{"formula": "B1 NaBr", "case": "at 8 GPa", "measured": "NaBr (NaCl structure, Fm-3m) at ambient pressure: band gap = 7.5 eV (approximate value)", "xc": "GW (G₀W₀@PBE)", "computed VBM–CBM gap [eV]": 7.20}
{"formula": "tetragonal SnSi4C5", "sg": "I-4m2", "xc": "PBE", "computed VBM–CBM gap [eV]": 1.14}
{"formula": "monoclinic GaSc5N6", "sg": "C2/m", "xc": "vdW-DF", "computed VBM–CBM gap [eV]": 0.38}
{"formula": "AsSb3Se3Te3", "sg": "Cm", "case": "at 2 GPa", "xc": "PBE+D3", "computed VBM–CBM gap [eV]": 0.00}
{"formula": "tetragonal ZrCs2F4Cl2", "sg": "P4/mmm", "xc": "vdW-DF-C09", "computed VBM–CBM gap [eV]": 0.00}
{"formula": "arsenopyrite-type RuSbS", "xc": "HSE06@PBE", "computed VBM–CBM gap [eV]": 1.59}
{"formula": "monoclinic Cu2GeS3", "sg": "Cc", "measured": "band gap = 1.59 eV (exciton photoluminescence)", "xc": "PBE", "remark": "doubtful: the gap is so narrow that the bands may be crossed or inverted", "computed VBM–CBM gap [eV]": 0.10}
{"formula": "β-Cu2HgI4", "sg": "I-42m", "case": "+1.2% biaxial strain in the (100) plane", "measured": "Cu2HgI4 (I-42m): band gap = 1.96 eV (film, optical measurement)", "xc": "PBEsol", "computed VBM–CBM gap [eV]": 0.57}
{"formula": "wurtzite CdTe", "sg": "P63mc", "measured": "CdTe (P63mc): band gap = 1.47 eV (film, UV-Vis absorption)", "xc": "RPBE", "computed VBM–CBM gap [eV]": 0.65}
{"formula": "AgLiSb2F12", "sg": "R-3m", "case": "at 2.5 GPa", "xc": "PBEsol", "computed VBM–CBM gap [eV]": 1.65}
{"formula": "8H-ZnS", "case": "+0.8% biaxial strain in the (0001) plane", "measured": "unstrained ZnS (8H, P63mc): band gap = 3.83 eV", "xc": "PBE", "computed VBM–CBM gap [eV]": 1.96}
{"formula": "GaAlSb2", "sg": "P3m1", "xc": "HSE06@PBE", "computed VBM–CBM gap [eV]": 0.71}